Compound, Space group, System, Functional, Result, experimental value
Zr2S3Se, P3m1, -, PBE+D3(BJ), ρ_calc 4.410 g/cm³; mean nearest-neighbour (NN) spacing 2.577 angstrom; unit-cell parameter a 3.660 angstrom; cell length c 11.61 angstrom; mean distance between the zirconium site and the 6 closest atoms 2.589 angstrom, -
trigonal VSi4C4Sn, P3m1, -, GGA-PBE, ρ_calc 4.176 g/cm³; mean nearest-neighbour (NN) spacing 1.966 angstrom; unit-cell parameter a 3.178 angstrom; cell length c 15.01 angstrom; mean distance between the vanadium site and the 4 closest atoms 2.543 angstrom, -
monoclinic InAlNSb, Cm, -, GGA-PBE, ρ_calc 5.637 g/cm³; mean nearest-neighbour (NN) spacing 2.032 angstrom; unit-cell parameter a 5.445 angstrom; b-axis length 5.576 angstrom; cell length c 5.883 angstrom; β (conventional cell) 113.7 degrees, -
tetragonal CsAuBr3 perovskite, -, -, r²SCAN, ρ_calc 5.406 g/cm³; mean nearest-neighbour (NN) spacing 2.763 angstrom; unit-cell parameter a 7.806 angstrom; cell length c 11.49 angstrom; average Br-site bond length (first coordination sphere) 2.474 angstrom, "a = 7.759, c = 11.308 Å (tetragonal distorted perovskite, powder X-ray diffraction)"
rhombohedral TlNaCl2, R-3m, -, GGA-PBE, ρ_calc 4.333 g/cm³; mean nearest-neighbour (NN) spacing 2.988 angstrom; unit-cell parameter a 4.264 angstrom; cell length c 21.77 angstrom; mean distance between the thallium site and the 6 closest atoms 3.223 angstrom, -
tetragonal Cs2RbTaS8, I-42m, -, LDA, ρ_calc 4.116 g/cm³; mean nearest-neighbour (NN) spacing 2.395 angstrom; unit-cell parameter a 8.390 angstrom; cell length c 9.041 angstrom; average S-site bond length (first coordination sphere) 2.075 angstrom, -
triclinic Ta2W2Se7Te, P1, under uniaxial strain of +0.8% in the [001] direction, r²SCAN+D3(BJ), ρ_calc 8.855 g/cm³, -
rhombohedral antimony(III) selenide, -, -, PBE+D3(BJ), ρ_calc 6.095 g/cm³; mean nearest-neighbour (NN) spacing 2.833 angstrom; unit-cell parameter a 4.019 angstrom; cell length c 28.07 angstrom; mean distance between the antimony site and the 6 closest atoms 2.886 angstrom, "Sb2Se3 (R-3m): a = 4.02 Å (film, 15 nm, RHEED); Sb2Se3 (orthorhombic, Pnma): density = 5.8 g/cm³"